[r2SCAN+U] monoclinic copper nickel palladium fluoride Cu2Ni2PdF10 (P21/c, #14): ρ = 5.09 g/cm^3, signed distance to the hull of all other phases (positive above) = 19 meV atom⁻¹
[r2SCAN+rVV10] Tl5Nb2S4Cl9 (Immm): calculated band-gap energy = 1.66 eV
[r2SCAN meta-GGA] cubic Li-Lu-Pt-Ga compound LiLuPtGa (F-43m, #216): ρ = 11.02 g/cm^3, signed distance to the hull of all other phases (positive above) = 57 meV atom⁻¹, E_coh = 4.46 eV atom⁻¹, D(EF) = 0.63 per eV per atom
[HSE06 with spin-orbit coupling] triclinic cesium thallium tin selenide CsTlSn2Se6 (P1, #1): CBM Rashba splitting coefficient calculated with HSE06 = 0.07 eV Å, fraction of the CBM spin texture along a single axis (HSE06) = 58 %, overall single-axis fraction of the CBM spin texture (HSE06) = 58 %, valley splitting Δv of the valence band edge at the HSE06 level = 0.000 meV, direct–fundamental bandgap difference ΔEg in HSE06 with SOC = 0.00 eV
[HSE06 hybrid DFT] orthorhombic sodium antimonide NaSb (P212121, #19): V/N = 30.7 Å³ per atom [experimental value: NaSb (P21/c): volume = 29.80 Å³/atom (diffraction)]
[derived from the RPA on formation and cohesion (on PBEsol's orbitals)] hexagonal barium antimonide BaSb (P-6m2, #187): compound E_f per Ba atom (RPA) = -2.28 eV
[r2SCAN meta-GGA] monoclinic nickel technetium oxide NiTc2O8 (C2/c, #15): ΔHf = -1.44 eV atom⁻¹
[GGA-PBE] orthorhombic zirconium titanium aluminum silicide Zr2TiAl4Si3 (Amm2, #38): ρ = 4.21 g/cm^3, signed distance to the hull of all other phases (positive above) = 22 meV atom⁻¹, E_coh = 5.05 eV atom⁻¹, D(EF) = 0.38 per eV per atom